Simulation summary

I substituting for Br (site 2 of 2) in BiBr6InTl2 (space group R3, #146) (on 1 of 18 sublattice sites) was studied in HISS, where its calculated widest gap near the Fermi level equals 2.216 eV and its calculated gap between filled and empty levels equals 2.216 eV.
Within HSE06 hybrid DFT, Co substituting for Zn (site 1 of 2) in O8V2Zn3 (space group Cmce, #64) (on 1 of 6 sublattice sites) is found to have a calculated widest gap near the Fermi level of 3.824 eV, a calculated gap between filled and empty levels of 3.824 eV, a net spin moment of the cell of 3 μB and a largest spin moment on one atom of 2.685 μB. Measurements on undoped O8V2Zn3 (Cmce) find a band gap of 2.96 eV (powder, UV-vis absorption edge with integrating sphere).